Ti$_{2}$GeC (space group No. 166) by vdW-DF3-opt2 => DOS near E$_{F}$ (about ±0.2 eV) 0.525 states/eV per atom, average Fermi velocity 3.805 10⁵ m/s
CrAuSe$_{4}$ (chromium gold selenide) (space group No. 10) by HSE03 => cell volume per atom 22.8 Å^3/atom
KHBr2 (space group R-3m) by optPBE-vdW => cell volume per atom 36.4 Å^3/atom
SrZrO2Se (space group P4mm) by GGA-PBEsol => hole effective mass (harmonic mean over directions) 0.928 m0, shear modulus (VRH average) 37.28 GPa, E$_{VRH}$ 98.60 GPa, C11 189.0 GPa, C12 61.93 GPa
KMnF2Cl2 (space group P4/mmm) by HSE06 hybrid DFT => net magnetic moment μ 0.67 μB/atom
PtAg5 (space group P-6m2) by HSE06 hybrid DFT => theoretical band-gap energy 0.00 eV
InTaO$_{4}$ (indium orthotantalate) (space group No. 65), +2% uniaxial strain along [100] by r2SCAN meta-GGA => cell volume per atom 12.6 Å^3/atom [experiment: unstrained InTaO4 (P2/c): volume = 11.98 Å³/atom (diffraction)]
GeSi$_{2}$ (space group No. 164), -0.5% biaxial strain in the (0001) plane by WC => theoretical band-gap energy 0.40 eV
L12 FePt3 (space group Pm-3m), +1.6% biaxial strain in the (001) plane, other dimensions held by PET-OMat-S (machine-learned potential) (remark: not the ground state) => lowest q = 0 optical phonon frequency ν$_{opt}$ (minus sign if imaginary) 94.34 1/cm
Zn$_{2}$Ag$_{2}$TeO$_{6}$ (space group No. 12) by GGA-PBEsol => bulk modulus B 81 GPa
SrGa$_{4}$O$_{7}$ (strontium gallium oxide) (space group No. 15) by N12-SX => theoretical band-gap energy 4.61 eV
Cl (space group P21/c) by AFQMC => crystal binding energy relative to isolated atoms 1.457 eV atom⁻¹ [experiment: Cl2 (solid, Cmce): cohesive energy = 1.39 eV per atom (heat of atomization at melting point)]